Simulation summary

## Fe6O(PO4)4(OH)2·H2O (C2)
r2SCAN+U results
highest magnetic moment on any atom: 4.01 μB
magnetization: 0.00 T
E(lowest non-FM order) − E(FM): -46 meV per magnetic atom

## tetragonal Al5Be4In3S16 (P-4)
DFT (r2SCAN) results
volume: 20.5 Å³/atom

## tetragonal Ge3LaOs (I4mm)
DFT (PBE) results
volumetric mass density: 8.86 g/cc
E_hull (compound itself excluded from the hull): -64 meV/atom
crystal binding energy relative to isolated atoms: 5.28 eV per atom
total density of states (TDOS) at EF: 0.41 per eV per atom

## monoclinic ClF (Cm)
hybrid DFT (HSE06) results
calculated electronic band gap: 3.61 eV

## cubic CrGa (Fd-3m)
HSE06+D3 results
heat of formation: -0.04 eV per atom

## tetragonal AsMn2NaTe (I4mm)
r2SCAN+rVV10 results
heat of formation: -0.62 eV per atom

## orthorhombic Fe4Te5Tl (Pmm2)
DFT (r2SCAN) results
volumetric mass density: 6.90 g/cc
crystal binding energy relative to isolated atoms: 3.19 eV per atom
total density of states (TDOS) at EF: 0.567 per eV per atom

## Ni5Te2O12 (R-3)
r2SCAN+U results
calculated smallest direct band-gap energy Eg,dir: 0.94 eV

## cubic AuCl6Rb2Rh (Fm-3m)
r2SCAN+rVV10 results
volume: 24.7 Å³/atom

## CsScHfO4 (P-1), gap: HSE06, wavelength: 589, thickness: 500
r2SCAN with independent particles and HSE06's gap, where absorption reaches 1 per μm results
remark: by direct transitions alone, 0.28 eV above the indirect gap
optical absorption edge taken at α = 1 μm⁻¹: 5.72 eV

## beta-NNb2 (P-31m)
DFT (r2SCAN) results
heat of formation: -1.05 eV per atom
lab value: formation enthalpy = -255.6 kJ/mol (298.15 K, combustion bomb calorimetry)

## orthorhombic Mn7Rh3 (Amm2)
DFT (r2SCAN) results
volumetric mass density: 8.22 g/cc
E_hull (compound itself excluded from the hull): -4 meV/atom
crystal binding energy relative to isolated atoms: 4.26 eV per atom
total density of states (TDOS) at EF: 0.33 per eV per atom

## rhombohedral Ce2Ru9Zn8 (R-3m)
DFT (r2SCAN) results
heat of formation: -0.09 eV per atom

## rhombohedral LuO3Sc (R3c)
DFT (PBE) results
magnetization M: 0.00 μ_B/atom

## orthorhombic Ag2KNbSe4 (Ama2)
r2SCAN+rVV10 results
magnetization M: 0.00 μ_B/atom

## tetragonal Hf2O6V (P4_2/mnm)
DFT (PBE) results
volumetric mass density: 7.82 g/cc
E_hull (compound itself excluded from the hull): 101 meV/atom
crystal binding energy relative to isolated atoms: 7.11 eV per atom

## cubic Ca13Ni6 (Im-3)
DFT (r2SCAN) results
volume: 29.4 Å³/atom

## triclinic AlFe2Sc4Si3 (P-1)
DFT (r2SCAN) results
heat of formation: -0.61 eV per atom

## cubic Br6Cs2Th (Fm-3m)
DFT (PBE) results
magnetization M: 0.00 μ_B/atom

## tetragonal Au2Gd2Mg (P4/mbm)
DFT (r2SCAN) results
bulk modulus B0: 77 GPa

## Fe3Sb (P63/mmc)
DFT (PBE) results
highest magnetic moment on any atom: 2.50 μB
magnetization: 1.53 T
magnitude of the spin polarisation of the Fermi-level density of states: 11 %
E(lowest non-FM order) − E(FM): 26 meV per magnetic atom

## Ruddlesden-Popper Cr2O7Sr3
DFT (PBE) results
heat of formation: -2.47 eV per atom

## hexagonal Be3GdSc2Si3 (P-6m2)
DFT (r2SCAN) results
calculated electronic band gap: 0.00 eV

## orthorhombic GeSe2 (Fdd2)
HSEsol results
calculated smallest direct band-gap energy Eg,dir: 2.53 eV
volumetric mass density: 4.36 g/cc
E_hull (compound itself excluded from the hull): 5 meV/atom
lab value: GeSe2 (P21/c): band gap = 2.74 eV (at an unstated temperature); GeSe2 (orthorhombic): density = 4.345 g/cm³